formula; space group; system; functional; volume [Å³/atom]; experiment
SiC2N4; Pn-3m; -; SCAN+rVV10; 21; -
Sr2ZrTaO6; Fm-3m; -; AM05; 14; -
Pb2MnWO6; C2/m; -; GGA-PBEsol; 13; -
FePt3Ni2; P-1; C2/m ordered phase; r2SCAN meta-GGA; 13; -
chalcopyrite copper indium diselenide; I-42d; -; GGA-PBEsol; 24; volume = 24.29 Å³/atom (diffraction)
Ru2NiCuAl6; Amm2; -; GGA-PBEsol; 13; -
Ti6CSb; R-3; -; r2SCAN meta-GGA; 16; -
RhCo3Ni2Al6; I4/mmm; -; GGA-PBEsol; 12; -
TiGa7; Fm-3m; under biaxial strain of -1% in the (001) plane; GGA-PBEsol; 16; -
Zr2Al3; Fdd2; -3% biaxial strain in the (001) plane; EAM (force field); 20; -
ScCr2Ge2; I4/mmm; under biaxial strain of -1.5% in the (001) plane; HSE06 hybrid DFT; 17; -
Ba3LaTa4Ir4; I4mm; -; GGA-PBEsol; 25; -
Fr4ZnP2; R-3m; -; GGA-PBEsol; 43; -
Pd2B; Pnnm; at p = 4 GPa; PET-OMAD-S (machine-learned potential); 12; Pd2B (Pnnm) at ambient pressure: volume = 12.47 Å³/atom (diffraction)
Co6PdRu; Pmm2; -; r²SCAN-L; 12; -
Cm3CdO4; R-3m; -; GGA-PBEsol; 15; -
Sc4RuPd2Zn; R-3m; -; MACE-MPA-0 (machine-learned potential); 18; -
CuFeBi; P4/nmm; -; GGA-PBEsol; 17; -
Cr3Sn; Pm-3n; -; r²SCAN+rVV10; 13; -
β-ZrSi; Cmcm; -1% uniaxial strain along [001]; PET-OMat-S (machine-learned potential); 18; unstrained ZrSi (Cmcm): volume = 17.49 Å³/atom (diffraction)
W3TiC2Ge2; P3m1; -; r²SCAN+SOC; 13; -
C16H12O2S9; P-1; -; MACE-MPA-0+D3(BJ) (machine-learned potential); 13; volume = 12.78 Å³/atom (150 K, diffraction)
Cu6PbWS8; F-43m; -; PBEsol+U; 20; -
LaZn2GeC; Cmcm; -; GGA-PBEsol; 17; -